Computed values

Within optB88-vdW, monoclinic HfO2 is found to have a computed Eg^dir of 4.123 eV. When it is measured, the smallest direct gap is 5.61 eV (monoclinic, powder, 300 K, diffuse reflectance). Within GW (G0W0@PBE), ordered Mg0.5Zn0.5O in P-4m2, no. 115 (-0.75% (001) biaxial strain) is found to have a computed Eg^dir of 3.596 eV. Experiment gives Mg0.5Zn0.5O (alloy, P63mc) a band gap of 4.5 eV (film). AlY3O6 in R3, no. 146 (keeping the In3AlO6 lattice) was studied in PBE, where its computed Eg^dir equals 5.149 eV. Al2InSb3 in P3m1, no. 156 (uniaxial strain ∥ [0001]: -0.5%) was studied in PBEsol, where its computed Eg^dir equals 0.691 eV. Within HSE06@PBE, ZrAl2SrO6 in R32, no. 155 (pressurized to 12 GPa) is found to have a computed Eg^dir of 5.669 eV. Within HSE06, SnPbO3 in P4mm, no. 99 is found to have a computed Eg^dir of 3.917 eV. As measured, SnPbO3 (Fd-3m) has a band gap of 2.8 eV (powder, UV-vis diffuse reflectance). CdZnTe2 in P3m1 (-3% uniaxial strain along [11-20]) was studied in r²SCAN, where its computed Eg^dir equals 1.024 eV. SrPbZrTiO6 in P4mm was studied in GW (G0W0@PBE), where its computed Eg^dir equals 4.051 eV. rock salt AgCl (-3% (111) biaxial strain) was studied in GW (G0W0@PBE), where its computed Eg^dir equals 4.458 eV. When unstrained AgCl (Fm-3m) is measured, the smallest direct gap is 5.1 eV (roughly, at an unstated temperature, from the absorption edge). Within HSE06@PBE, HSe in P41212, no. 92 is found to have a computed Eg^dir of 3.605 eV. Within HSE06, a nanosheet of CaO is found to have a computed Eg^dir of 3.585 eV. cubic SrCl2 was studied in HSE06@PBE, where its computed Eg^dir equals 6.844 eV. In the lab, it shows a band gap of 7.5 eV (Cl K and L2). tetragonal PbTiO3 in P4mm was studied in GW (G0W0@PBE), where its computed Eg^dir equals 3.800 eV. Within PBE+D3(BJ), trigonal Se in P3221 is found to have a computed Eg^dir of 0.506 eV. When it is measured, the smallest direct gap is 1.95 eV (at an unstated temperature). Within PBEsol, a nanosheet of ordered PtS0.5Se1.5 (+4.8% in-plane biaxial strain) is found to have a computed Eg^dir of 1.083 eV. Zn2Hg2CdS5 in Imm2, no. 44 ((010) biaxial strain, ε∥ = +1.5%, ε⊥ = 0) was studied in PBE+D3(BJ), where its computed Eg^dir equals 0.553 eV. ordered W0.75Mo0.25Se2 in P-6m2, no. 187 was studied in r2SCAN+rVV10, where its computed Eg^dir equals 1.322 eV. α-BeI2 (uniaxial strain ∥ [001]: +1.6%) was studied in r²SCAN, where its computed Eg^dir equals 4.450 eV. BiCsF6 in R-3, no. 148 (shear strain of +3.6% between the [1-100] and [0001] directions) was studied in PBEsol+D3, where its computed Eg^dir equals 2.471 eV. Within HSEsol, α-quartz GeO2 is found to have a computed Eg^dir of 5.101 eV. In the lab, it shows a band gap of 6.6 eV (hexagonal, quartz type). ZrCl4 in P2/c, no. 13 (uniaxial [100] strain of +2.4%, laterally clamped) was studied in LDA, where its computed Eg^dir equals 3.374 eV. SnGe2Si3N8 in C2/m, no. 12 (uniaxial [100] strain of +3.6%, laterally clamped) was studied in LDA, where its computed Eg^dir equals 0.978 eV. Within PBE, h-BN (pressurized to 0.5 GPa) is found to have a computed Eg^dir of 3.418 eV. As measured, BN (hexagonal layered, P63/mmc) has a smallest direct gap of 6.36 eV (film, 300 K, photocurrent excitation spectroscopy). MoWS3Se in P3m1, no. 156 was studied in PBEsol, where its computed Eg^dir equals 1.629 eV. AlInB2N4 in Pm, no. 6 (+2% (010) biaxial strain) was studied in r²SCAN, where its computed Eg^dir equals 0.832 eV. BaGeO3 in Amm2, no. 38 was studied in HSE06@PBE, where its computed Eg^dir equals 2.820 eV. Within GW (G0W0@PBEsol), Sn2NiPtHf2 in R3m, no. 160 is found to have a computed Eg^dir of 1.382 eV. Within HSE03, alpha-AlAsO4 (+2% (0001) biaxial strain) is found to have a computed Eg^dir of 5.427 eV. ordered Ge0.1875Si0.8125 in Pm, no. 6 (-0.75% (001) biaxial strain) was studied in PBE0@PBE, where its computed Eg^dir equals 1.797 eV. Ge3Si3N8 in Pm was studied in PBEsol, where its computed Eg^dir equals 3.331 eV. Within HSE06, AlScGaInO6 in Cm, no. 8 (pressurized to 5 GPa) is found to have a computed Eg^dir of 4.648 eV. Within r²SCAN, AuBiAsI in R3m (on the lattice of AuBiAsBr) (remark: doubtful: the gap is so narrow that the bands may be crossed or inverted) is found to have a computed Eg^dir of 0.922 eV.